[HISS] TiV2Se6 (C2/m), sheet, 2 layers: computed VBM–CBM gap = 0.00 eV
[r²SCAN+SOC] NbRu3Ge2 (No. 123): computed VBM–CBM gap = 0.00 eV
[HSE06+D3(BJ)] AsPTe3 (No. 12): computed VBM–CBM gap = 0.28 eV
[r2SCAN] Sc4Pd2NiZn (No. 166), (11-20) surface plane, 4.6 Å thick: computed VBM–CBM gap = 0.00 eV
[PBEsol+D3] Ag2ZnIn2S5 (Cm), (010) surface, 7.9 Å film: computed VBM–CBM gap = 1.16 eV
[PBEsol] Nb2VWC3 (R3m), (11-20) surface, 7.7 Å film: computed VBM–CBM gap = 0.00 eV
[r²SCAN+rVV10] fluorite-type AuGa2, (111) surface plane, 3.5 Å thick: computed VBM–CBM gap = 0.00 eV; vs experiment: bulk AuGa2 (CaF2 type, Fm-3m): band gap = 0 eV (a metal, no gap)
[HISS] orthorhombic LaYO3, (001) surface plane, 5.8 Å thick: computed VBM–CBM gap = 4.89 eV
[HSE06] HfZr4C5 (I4/mmm): computed VBM–CBM gap = 0.00 eV
[WC] YZn2O6 (No. 162): computed VBM–CBM gap = 0.00 eV
[HISS] CuFe2S3 (Pnma), (010) surface, 9.6 Å film (remark: doubtful): computed VBM–CBM gap = 1.31 eV
[HSEsol] OsTe2 (Pnnm), (010) surface, 16.0 Å film: computed VBM–CBM gap = 0.25 eV
[HSE06] Rb2PdSSe (No. 8): computed VBM–CBM gap = 2.08 eV
[HSE06] MgPdAuZn (No. 216), (110) surface plane, 13.3 Å thick: computed VBM–CBM gap = 0.00 eV
[HSE06+D3] InGa5Se2S4 (Cm): computed VBM–CBM gap = 2.15 eV
[HISS] MnFeSn4 (No. 97): computed VBM–CBM gap = 0.00 eV
[LDA] La4YGa5 (No. 123), (101) surface plane, 3.6 Å thick: computed VBM–CBM gap = 0.00 eV
[HSE06] Cu2HgGeS3Te (No. 8), (010) surface plane, 11.9 Å thick: computed VBM–CBM gap = 1.62 eV
[HSE06] Co2Hf3Ge4 (No. 12), (010) surface plane, 7.9 Å thick: computed VBM–CBM gap = 0.00 eV
[mBEEF] TiAl (No. 51), (010) surface plane, 5.8 Å thick: computed VBM–CBM gap = 0.00 eV; vs experiment: bulk TiAl (P4/mmm): band gap = 0 eV (metallic, no gap)
[r²SCAN+rVV10] SrW2O6 (No. 12), (010) surface plane, 13.2 Å thick: computed VBM–CBM gap = 1.68 eV
[HSE06] La3Al3Si (No. 44), (010) surface plane, 4.4 Å thick: computed VBM–CBM gap = 0.00 eV
[HSE06] Ag2SeO4 (Fddd), (001) surface, 9.4 Å film: computed VBM–CBM gap = 2.66 eV
[r2SCAN] IrRhZn4Si2 (P-6m2), (11-20) surface, 8.1 Å film: computed VBM–CBM gap = 0.00 eV